Computed values

Task: estimate the OFR2 result for MgHf6N3S6 (P-31m).
Answer: ρ 8.37 g/cm3 and DOS(EF) 0.17 per eV per atom

Task: estimate the a learned potential, on slabs that it relaxed and DFT didn't result for SnGe₆As₂ (P3̄m1).
Answer: Wulff-averaged surface energy from slabs optimized by a machine learning interatomic potential without DFT relaxation 0.17 J m-2, fractional contribution of the dominant facet family to the Wulff surface area, using MLFF-relaxed rather than DFT-relaxed slabs 84 %, Wulff shape flatness (MLIP-relaxed slabs, no DFT relaxation) 9.65, equilibrium morphology elongation (slabs optimised with an ML potential, not with DFT) 1 and sphericity of the equilibrium crystal shape from slabs relaxed with a machine-learning potential rather than DFT 0.45

Task: estimate the PBEsol result for TiSn₄O₆ (P4̄2₁c).
Answer: computed direct gap Eg^dir 1.01 eV

Task: estimate the r²SCAN result for PtCuZn₂ (I4/mmm).
Answer: volume per atom 13.4 Å³/atom

Q: What does r²SCAN give for Hf4Os7Ge6 (Im-3m)?
A: The shear modulus μ is 136 GPa and the Young's modulus E is 341 GPa.

Task: estimate the r²SCAN+rVV10 result for Ta₃MoS₈ (Pm) (remark: the magnetic order is undecided).
Answer: max. atomic moment 0.23 μB, μ_0M_s 0.04 T, unsigned degree of spin polarisation at EF 25 % and E(lowest non-FM order) − E(FM) 0.0 meV per magnetic atom

Q: What does r²SCAN+rVV10 give for Y3InSe5 (P2/m)?
A: The volume per atom is 28.4 Å³/atom.

Q: What does r²SCAN give for Mo₆Ni₃GeN₂ (C2)?
A: The volume per atom is 12.4 Å³/atom.

In experiments on K2C2O4 (Pbam), the volume is 14.35 Å³/atom (diffraction).
Task: estimate the r²SCAN+rVV10 result for dipotassium oxalate (P2₁/c).
Answer: volume per atom 13.8 Å³/atom

Task: estimate the r²SCAN result for a (101)-oriented surface of CuBe₁₁Se₁₂ (Fdd2).
Answer: specific surface energy 0.13 J m-2

Task: estimate the r²SCAN result for a (001)-oriented surface of V₂Re (P4₂/mnm).
Answer: work function 4.21 eV

Q: What does r²SCAN give for lithium metavanadate (Pnma) (remark: with most of the surface rearranged)?
A: The mean surface energy of the equilibrium morphology is 0.42 J m-2, the fraction of the Wulff shape covered by the predominant {hkl} family is 55 %, the flatness of the Wulff construction is 1.26 and the E_f of a 5 nm nanoparticle is -2.433 eV per atom.